When InGaPSb (Pm) is calculated with DFT-PBEsol, the average nearest-neighbor distance at the 4-coordinate P site is 2.507 Å. We ran optB88-vdW on Fe3NiB4 (Pm) (+0.8% biaxial strain in the (010) plane) and found that its net magnetization is 0.3 μ_B/atom. When Cs2YAsSe (P-6m2) (+1.6% uniaxial strain along [11-20]) is calculated with DFT-PBEsol, the theoretical E_gap is 0.0 eV. When Hf2Ta3NbC6 (Pm) (-3% biaxial strain in the (001) plane, other dimensions held) is calculated with DFT-r2SCAN, the theoretical E_gap is 0.0 eV. When PbCaSn2O6 (P4/mmm) is calculated with r²SCAN+rVV10 (remark: doubtful), the harmonic mean of the directional hole effective masses is 1.698 m_e. When Sr2HfRuO6 (I4/m) (+2% biaxial strain in the (001) plane, other dimensions held) is calculated with DFT-PBE, the net magnetization is 0.2 μ_B/atom. We ran DFT-PBEsol on FeRuCo2Ni2 (Pm) and found that its electronic DOS in a window of about ±0.2 eV centered on the Fermi energy is 1.359 states/eV per atom, its spin polarisation near the Fermi level is -24.62 % and its maximum spin magnetic moment on a single atom is 2.348 Bohr magnetons. When CdSb (Pbca) is calculated with SevenNet-0 (machine-learned potential), the cell volume per atom is 30 Å^3/atom. As measured, it has a volume of 28.46 Å³/atom (diffraction).